DFT results

formula, symmetry, theory, atomic volume [Å³/atom], experimental value
K2SiAs2, Ibam, r2SCAN+rVV10, 29.0, -
BeLiAs, Pnma, HSE06+D3, 12.8, BeLiAs (P4/nmm): volume = 14.57 Å³/atom (diffraction)
Sc2BaTe4, Pnma, r2SCAN+rVV10, 32.0, -
TiBa2OF6, Cc, r2SCAN, 15.4, volume = 15.49 Å³/atom (diffraction)
lithium cobaltate (LiCoO2), P63/mmc, r2SCAN+U, 8.2, "LiCoO2 (R-3m): volume = 8.04 Å³/atom (298 K, diffraction)"
Ga2CsGe3SiTe2, Amm2, r2SCAN, 28.3, -
Bi2Ti2N, P-3m1, r2SCAN, 20.4, -
α-tin(II) selenide, Pnma, rev-vdW-DF2, 27.3, SnSe (Fm-3m): volume = 27.27 Å³/atom (diffraction)
FeMoP2, P63/mmc, r2SCAN, 13.4, -
Na2Cu2ZrS4, C2/m, r2SCAN, 18.5, -
RbB2F7, P1, r2SCAN+rVV10, 14.6, -
Al3Au2IrHf3, P-6, r2SCAN, 17.8, -
AgS2, Pa-3, PBEsol, 18.9, -
Ba2NaBrO6, Fm-3m, r2SCAN, 13.7, -
AgGaSiSe4, I-4, r2SCAN, 24.8, -
Bi2O3, P-3m1, r2SCAN+rVV10, 15.1, Bi2O3 (P-421c): volume = 16.91 Å³/atom (diffraction)